DFT (PBEsol) predicts that orthorhombic ordered SnW0.5Mo0.5Se4 (Imm2) (uniaxial strain ∥ [001]: -2.4%) has a theoretical bandgap energy of 0.00 eV. Experimentally, HfO2 (phase not stated) at ambient pressure has a band gap of 5.8 eV (approximate value). B3LYP gives orthorhombic HfO2 (Pca21) (at a pressure of 10 GPa) a theoretical bandgap energy of 6.61 eV. DFT (PBEsol) predicts that orthorhombic ordered Ba0.5Sr0.5Hf0.5Ti0.5O3 (Pmmm) (uniaxial strain ∥ [001]: +1.5%) has a theoretical bandgap energy of 2.22 eV. TPSS gives tetragonal Ga2AlAs3 (P-4m2) (biaxially strained by +4.5% in the (110) plane) a theoretical bandgap energy of 0.40 eV. GW (G₀W₀@PBE) gives Zr3HfO8 (P-4m2) a theoretical bandgap energy of 5.69 eV. hybrid DFT (HSE06) predicts that trigonal WSn2S3Se3 (P3m1) has a theoretical bandgap energy of 0.00 eV. Experimentally, unstrained InP (cubic (-43m), F-43m) has a band gap of 1.35 eV. PBE0 gives zinc-blende InP (F-43m) (+0.8% uniaxial strain along [001]) a theoretical bandgap energy of 1.97 eV. rSCAN predicts that hexagonal WMo2ReS8 (P-6m2) has a theoretical bandgap energy of 0.00 eV. HSE06@PBE predicts that rhombohedral ordered PbHf0.5Zr0.5O3 (R3m) (at a pressure of 1.5 GPa) has a theoretical bandgap energy of 4.07 eV. DFT (LDA) predicts that calcio-olivine (Ca2SiO4) (biaxially strained by -2% in the (100) plane) has a theoretical bandgap energy of 4.10 eV. DFT (r2SCAN) predicts that cubic CsRbScTlCl6 (F-43m) has a theoretical bandgap energy of 3.58 eV. DFT (LDA) predicts that InAl3O6 (R-3) (on the lattice of GaAl3O6) has a theoretical bandgap energy of 4.58 eV. DFT (PBE) gives Na6Cr2O8BrCl (P4mm) a theoretical bandgap energy of 2.74 eV. LAK gives rhombohedral Cs2TlGaI3F3 (R3m) a theoretical bandgap energy of 1.47 eV. MS2 predicts that trigonal GaIn2AsSb2 (P3m1) has a theoretical bandgap energy of 0.00 eV. HSE06@PBE gives trigonal ordered Mg0.5Cd0.5Se (P3m1) (in the unit cell of MgCdS2) a theoretical bandgap energy of 2.78 eV. In the lab, BaZr0.5Ti0.5O3 (alloy, Pm-3m) at ambient pressure shows a band gap of 3.3 eV (diffuse reflectance). hybrid DFT (HSE06) predicts that tetragonal ordered BaZr0.5Ti0.5O3 (P4/mmm) (at a pressure of 4 GPa) has a theoretical bandgap energy of 3.72 eV. DFT (r2SCAN) predicts that Ta2NbN3 (R32) has a theoretical bandgap energy of 0.00 eV. DFT (PBE) gives orthorhombic Co2NiAgAl4 (Pmmm) (uniaxial strain ∥ [100]: -1%) a theoretical bandgap energy of 0.00 eV. DFT (PBEsol) predicts that rhombohedral Pb6SnSe7 (R-3) (in the unit cell of Pb6SnS7) has a theoretical bandgap energy of 0.00 eV. Measurements on Al0.25Ga0.75N (alloy) find an optical gap of 4.2 eV (film, nanostructure, 10 K, approximate absorption edge, waveguide layer in GaN quantum dot heterostructure, photoluminescence excitation). HSE06@PBE predicts that Ga3AlN4 (P-43m) (+3% biaxial strain in the (110) plane, other dimensions held) has a theoretical bandgap energy of 3.21 eV. DFT (PBE) predicts that hexagonal LaIr3Ge2 (P6/mmm) has a theoretical bandgap energy of 0.00 eV. Experiment gives CaTiO3 (perovskite) a band gap of 3.5 eV (approximate value). GW (G₀W₀@PBE) gives cubic CaTiO3 a theoretical bandgap energy of 3.40 eV. revTPSS predicts that In2Ga2S3Se (P3m1) has a theoretical bandgap energy of 0.93 eV. GW (G₀W₀@PBE) predicts that In3P2As (P3m1) (+1.5% biaxial strain in the (0001) plane) has a theoretical bandgap energy of 0.69 eV. DFT (LDA) gives AlPSe4 (I222) (on the lattice of AlPS4) a theoretical bandgap energy of 0.53 eV. DFT (LDA) predicts that tetragonal Sr2TiSnO6 (P4mm) (+2.25% (001) biaxial strain, out-of-plane dimension fixed) has a theoretical bandgap energy of 2.92 eV. PBE0@PBE gives orthorhombic SnSi2O6 (C222) a theoretical bandgap energy of 5.76 eV. PW91 gives tetragonal Na4MgAu (I422) a theoretical bandgap energy of 0.00 eV. DFT (LDA) gives tetragonal ZrSi2N4 (I-42d) a theoretical bandgap energy of 2.91 eV. rev-vdW-DF2 predicts that monoclinic PbWS2Se2 (P2/m) (uniaxial strain ∥ [001]: +1.6%) has a theoretical bandgap energy of 0.00 eV. DFT (PBEsol) gives a 2D sheet of SnZrS2Te2 (biaxial in-plane strain ε = -0.75%) a theoretical bandgap energy of 0.00 eV.